DFT results

formula & space group & experiment & functional & remark & formation energy [eV atom⁻¹] \\
\hline
tetragonal Al1 Rh2 Sc3 & P4/mmm & - & PBEsol & - & -0.82 \\
triclinic Ga1 Pd8 Te2 & P-1 & - & rev-vdW-DF2 & doubtful: it includes the strain energy of another functional's geometry & -0.25 \\
AgInTe2 & I-42d & formation enthalpy = -115.1 kJ/mol (powder, 298 K, solid-state EMF at 420-489 K) & r2SCAN & - & -0.38 \\
trigonal Ag1 Au1 & P-3m1 & Ag0.5Au0.5 (alloy, Fm-3m): formation enthalpy = -0.95 kcal/mol (solid solution) & OFR2 & doubtful: it includes the strain energy of another functional's geometry & -0.03 \\
monoclinic Mn1 Se3 Sn4 Te2 & Cm & - & revTPSS & doubtful: it includes the strain energy of another functional's geometry & -0.36 \\
tetragonal Al1 Cu2 Ta1 & P4mm & - & r2SCAN+SOC & - & -0.14 \\
monoclinic Ag3 Sb1 Sn1 & P21/m & - & PET-OMat-S (machine-learned potential) & - & 0.04 \\
tetragonal Ag2 In1 & I41/amd & - & vdW-DF2 & doubtful: it includes the strain energy of another functional's geometry & 0.17 \\
triclinic Pt8 S7 Se1 & P1 & - & HSE06 & - & -0.57 \\
monoclinic Hg1 Mg1 Te6 Zn4 & Cm & - & PBEsol & - & -0.41 \\
orthorhombic N1 O5 Y8 & C222 & - & PBEsol & doubtful: it relaxed to a cell whose proportions differ from the given one's by over 8% & -2.40 \\
orthorhombic La1 Li1 Sn2 & Cmcm & - & HSE06 & doubtful: it includes the strain energy of another functional's geometry & -0.73 \\